Computed values

SnPb$_{2}$STe$_{2}$ (P3m1, No. 156)
functional: HSE06
calculated band gap: 0.79 eV

Ag3AuSe2 (R-3c)
functional: PBEsol+D3(BJ)
energy of formation: 0.13 eV/atom
measured: Ag3AuSe2 (I4132): formation enthalpy = -0.133 eV per atom (at 298 K, by galvanic cell measurements)

ordered Cd$_{0.2}$Hg$_{0.4}$Zn$_{0.4}$Te (R3m, No. 160)
functional: r2SCAN+D3(BJ)
mean electron mass: 0.05 m_e

Cr$_{10}$WRe (C2/m, No. 12)
functional: r²SCAN
remark: doubtful
calculated band gap: 0.00 eV

VMgCaI$_{6}$ (P312, No. 149), (0001) plane strained biaxially by +1%
functional: rVV10
remark: without LO-TO splitting
top optical phonon: 212 cm-1

ordered MgS$_{0.5}$Te$_{0.5}$ (P3m1, No. 156)
functional: r²SCAN
lattice constant a: 4.286 Å
lattice constant c: 6.975 Å
density: 3.117 g/cm³
mean distance to the nearest neighbour: 2.537 Å
shortest distance from S to its first shell of neighbours: 2.441 Å
longest distance from S to its first shell of neighbours: 2.548 Å

Li$_{2}$O (lithium oxide) (P4$_{2}$/mnm, No. 136), (110) plane strained biaxially by -2.4%
functional: HSE06+BSE
binding energy of the lowest direct exciton: 0.667 eV
refractive index at 589 nm with excitons: 1.844
measured: unstrained Li2O (Fm-3m): refractive index = 1.64 (at 590 nm)

Ga$_{3}$In$_{3}$Sb$_{5}$As (P3m1, No. 156)
functional: r²SCAN
density: 5.537 g/cm³
mean distance to the nearest neighbour: 2.681 Å
lattice constant a: 4.435 Å
lattice constant c: 21.78 Å
mean distance from the Sb site to its 4 nearest neighbours: 2.728 Å

GaCuNiLa (R3m, No. 160), under uniaxial strain of -1.5% in the [1$\bar{1}$00] direction
functional: HSE06
density of states within about 0.2 eV of the Fermi level: 0.578 states/eV per atom
mean Fermi velocity: 4.633 10⁵ m/s
energy relative to the unstrained cell: 1.021 meV/atom
uniaxial stress, positive in tension: -1.356 GPa

corundum iridium(III) oxide
functional: SCAN+rVV10
hole mass (harmonic mean over directions): 7.187 m_e

GaTaHfC (P$\bar{3}$m1, No. 164)
functional: PET-MAD-S 1.6 (machine-learned potential)
shear modulus (Hill average): 105.9 GPa
Young's modulus (Hill average): 260.3 GPa
elastic constant C11: 276.8 GPa
elastic constant C12: 83.33 GPa
elastic constant C13: 106.2 GPa
elastic constant C33: 299.3 GPa

Mn2CoAl (F-43m), -1% uniaxial strain along [001]
functional: HSE06
volume: 13.2 Å³/atom

Pt2Rh (I4/mmm)
functional: SCAN+rVV10
calculated band gap: 0.00 eV

SnCaAu$_{2}$S$_{3}$Te (Cm, No. 8)
functional: r²SCAN
density: 5.995 g/cm³
mean distance to the nearest neighbour: 2.461 Å
lattice constant a: 8.991 Å
lattice constant b: 9.172 Å
lattice constant c: 6.803 Å
β of the conventional cell: 129.9 °

AlMo$_{2}$C (R$\bar{3}$m, No. 166)
functional: SOGGA11
energy of formation: -0.24 eV/atom

AlB2-type tungsten diboride
functional: optB88-vdW
volume: 8.9 Å³/atom
measured: volume = 8.03 Å³/atom (diffraction)

ordered AlP$_{0.5}$As$_{0.5}$ (P$\bar{4}$m2, No. 115), (110) plane strained biaxially by -3%
functional: GFN1-xTB (tight binding)
energy relative to the unstrained cell: 11.92 meV/atom
mean in-plane stress, positive in tension: -3.096 GPa

Al$_{5}$P$_{2}$AsN$_{2}$ (I$\bar{4}$m2, No. 119)
functional: LDA
static permittivity: 12.6

In$_{2}$AuAgZr$_{8}$ (C2/m, No. 12), (001) plane strained biaxially by +3%
functional: PET-MAD-S 1.6 (machine-learned potential)
remark: without LO-TO splitting
top optical phonon: 203 cm-1

ScHBrI (R3m, No. 160)
functional: rVV10
lowest optical phonon at the zone centre (negative if imaginary): 84.75 cm⁻¹

ScSbNi$_{2}$O$_{6}$ (R3, No. 146)
functional: PBEsol
remark: not the ground state
volume: 10.7 Å³/atom

Cu$_{2}$Ir$_{3}$La (P6/mmm, No. 191)
functional: LDA
density of states within about 0.2 eV of the Fermi level: 0.805 states/eV per atom

V2GaC (P63/mmc), +1.2% uniaxial strain along [11-20]
functional: PBEsol
volume: 11.7 Å³/atom

ZnS (zinc sulfide) (P3m1, No. 156), (10$\bar{1}$0) plane strained biaxially by -1%
functional: LDA
energy relative to the unstrained cell: 1.765 meV/atom
mean in-plane stress, positive in tension: -1.524 GPa